First-principles data

Task: estimate the the Bethe-Salpeter equation (on r2SCAN's bands) result for RbKNaAlH2F4 [P42/mmc, No. 131].
Answer: Bethe-Salpeter binding energy Eb of the first singlet exciton 1.401 eV, energy of the first non-dark singlet exciton relative to the lowest singlet 0.000 meV and ΔEST 947.2 meV

Q: What does r2SCAN+rVV10 give for Bi2SiTe4 [R-3m, No. 166]?
A: The mass density is 7.13 g/cm³, the energy above the convex hull of competing phases is 130 meV per atom and the atomisation energy per atom is 2.95 eV atom⁻¹.

Q: What does HSE give for GdScS3 [Pnma, No. 62]?
A: The calculated band-gap energy is 2.80 eV.
As measured, it has a band gap of 2.1 eV (optical band gap).

Q: What does r²SCAN give for a (131) slab of bismuth telluride (Bi2Te3) [Fddd, No. 70]?
A: The specific surface energy is 0.19 J m⁻².